Simulation summary

crystal & symmetry & case & theory & remark & result & experiment \\
\hline
monoclinic Pb$_3$GeO$_8$ & P2, #3 & -4.5% biaxial strain parallel to (001) & PET-OMat-S (machine-learned potential) & - & volume per atom 12.5 Å³ per atom & - \\
monoclinic Sn$_2$HfSe$_6$ & C2/m, #12 & - & r²SCAN+rVV10 & - & m$_e$* 0.89 m₀ & - \\
A-La$_2$O$_3$ & - & - & r2SCAN meta-GGA & - & m$_e$* 1.30 m₀ & - \\
trigonal Sn$_2$BaTe$_3$ & P$\bar{3}$m1, #164 & P$\bar{3}$m1 ordering, 17% unlike pairs & GLLB-SC & - & calculated bandgap energy 0.89 eV & - \\
BaAgN & C2/c & -1.2% uniaxial strain along [010] & r2SCAN meta-GGA & - & strain energy 0.646 meV/atom; uniaxial tensile stress (negative in compression) -0.694 GPa & - \\
tetragonal NiAg$_2$Co$_2$ & I4mm, #107 & - & DFT (PBEsol) & - & ρ 10.06 g/cm3; average nearest-neighbour interatomic distance 2.507 Å; unit cell dimension a 2.678 Å; unit-cell parameter c 18.05 Å; average of the 13 shortest interatomic distances from the Ni site 2.625 Å & - \\
monoclinic AlGaBP$_3$ & Cm, #8 & - & HSE03 & - & m$_e$* 0.34 m₀ & - \\
monoclinic MgSrO$_4$ & C2, #5 & +1% biaxial strain parallel to (100) & r2SCAN meta-GGA & - & m$_e$* 1.47 m₀ & - \\
Rh4Co5 & I4/mmm & - & PET-OMat-S (machine-learned potential) & without LO-TO splitting & highest-frequency Γ mode without LO–TO splitting 245 cm^-1 & - \\
triclinic C$_4$H$_8$N$_3$O$_4$P & P1, #1 & - & SevenNet-0+D3(BJ) (machine-learned potential) & - & volume per atom 9.6 Å³ per atom & volume = 9.61 Å³/atom (293 K, diffraction) \\
tetragonal Ga$_2$Ni$_{12}$WTa & I4/mmm, #139 & - & SG4 & - & density of states within about 0.4 eV of the Fermi energy 0.560 states/eV per atom & - \\
SrTiO3 & Amm2 & - & DFT (PBEsol) & - & ρ 5.154 g/cm3; average nearest-neighbour interatomic distance 2.067 Å; unit cell dimension a 3.890 Å; lattice constant b 5.510 Å; unit-cell parameter c 5.516 Å; average of the 12 shortest interatomic distances from the Sr site 2.755 Å & SrTiO3 (isometric, Pm-3m): density = 5.13 g/cm³ (single crystal) \\
Ca3MnBi2O9 & P-3m1 & - & HSE06 hybrid DFT & - & enthalpy of formation -1.72 eV atom⁻¹ & - \\
tetragonal SnHg$_2$S$_2$Te & I4/mmm, #139 & - & PET-MAD-S 1.6 (machine-learned potential) & - & volume per atom 25.3 Å³ per atom & - \\
monoclinic Ag$_2$Ba$_3$Sb$_4$ & C2/m, #12 & [001], [010] shear strain component = +1.5% & HISS+SOC & - & strain energy 0.349 meV/atom; stress in shear 0.220 GPa & - \\
TaAlCo3Ni & R3m & - & DFT (PBEsol) & - & density of states within about 0.2 eV of the Fermi energy 1.204 states/eV per atom; spin polarization near the Fermi level -25.04 %; largest local magnetic moment (spin contribution) 0.491 μ_B & - \\
orthorhombic CoScBC & Pmc2$_1$, #26 & - & HSE06 hybrid DFT & - & enthalpy of formation -0.23 eV atom⁻¹ & - \\
SC16 GaAs & Pa$\bar{3}$, #205 & uniaxial strain ∥ [111]: -3% & CAM-B3LYP & - & strain energy 9.211 meV/atom; uniaxial tensile stress (negative in compression) -4.583 GPa & - \\
tetragonal NbKRb$_2$O$_4$ & I$\bar{4}$2m, #121 & - & DFT (PBEsol) & - & Debye temperature (elastic) 195.3 K & - \\
face-centered cubic Ar & - & - & HSE06+D3 & doubtful: two programs disagree under rVV10 & unit cell dimension a 5.546 Å; average nearest-neighbour interatomic distance 3.922 Å; smallest first-neighbour distance of argon 3.922 Å; first-shell Ar bond distance (max.) 3.922 Å & a = 5.31 Å (fcc, 4 K) \\
orthorhombic NbTi$_3$Si$_2$ & Fmm2, #42 & - & r2SCAN meta-GGA & - & density of states within about 0.4 eV of the Fermi energy 0.550 states/eV per atom & - \\
hexagonal Ir$_3$UB$_2$ & P6/mmm, #191 & - & r2SCAN meta-GGA & - & volume per atom 13.5 Å³ per atom & volume = 13.24 Å³/atom (diffraction) \\
CoN & F-43m & - & DFT (PBEsol) & - & volume per atom 9.2 Å³ per atom & - \\
CrIr5 & P-62m & - & RPA@PBEsol & doubtful: it includes the strain energy of another functional's geometry & enthalpy of formation -0.15 eV atom⁻¹ & - \\
Ni6InGaN & I-4m2 & - & PBEsol+DMFT & - & maximum long-time d-shell magnetic moment in the paramagnetic phase 0.070 μ_B; largest instantaneous d-shell moment m$_{inst}$ 1.032 μ_B; QP mass enhancement 1.437 & - \\
Ta4InSnC2 & P-6m2 & - & DFT (PBEsol) & - & calculated bandgap energy 0.00 eV & - \\
tetragonal Ni$_4$PtFeMn$_4$ & P4mm, #99 & - & r2SCAN meta-GGA & - & unit cell dimension a 2.881 Å; unit-cell parameter c 15.25 Å; ρ 9.251 g/cm3; average nearest-neighbour interatomic distance 2.522 Å & - \\
trigonal V$_2$WS$_2$Se$_4$ & P3m1, #156 & [11$\bar{2}$0], [1$\bar{1}$00] shear strain component = +3% & PBEsol+DMFT & - & maximum long-time d-shell magnetic moment in the paramagnetic phase 0.555 μ_B; largest instantaneous d-shell moment m$_{inst}$ 1.863 μ_B; QP mass enhancement 1.564 & - \\
orthorhombic Ga$_2$MgO$_4$ & Cmce, #64 & - & HSE06 hybrid DFT & - & ρ 4.955 g/cm3; average nearest-neighbour interatomic distance 1.878 Å; unit cell dimension a 5.645 Å; lattice constant b 10.74 Å; unit-cell parameter c 5.034 Å; average of the 4 shortest interatomic distances from the Ga site 1.861 Å & Ga2MgO4 (inverse spinel, Fd-3m): density = 5.33 g/cm³ \\
Pd8TeSe & C2 & +1% biaxial strain in the (001) plane & r2SCAN meta-GGA & - & unit cell dimension a 9.892 Å; lattice constant b 4.963 Å; unit-cell parameter c 8.074 Å; ρ 10.88 g/cm3; average nearest-neighbour interatomic distance 2.573 Å; smallest first-neighbour distance of selenium 2.424 Å & - \\
rhombohedral PtFeMg$_2$O$_6$ & R$\bar{3}$, #148 & - & SevenNet-0 (machine-learned potential) & - & lowest optical phonon frequency at Γ (imaginary shown as negative) 153.0 cm^-1 & - \\
monoclinic ordered NiGe$_{0.5}$Si$_{0.5}$ & P2$_1$/m, #11 & +1% biaxial strain parallel to (001) & LAK & - & density of states within about 0.2 eV of the Fermi energy 0.252 states/eV per atom & - \\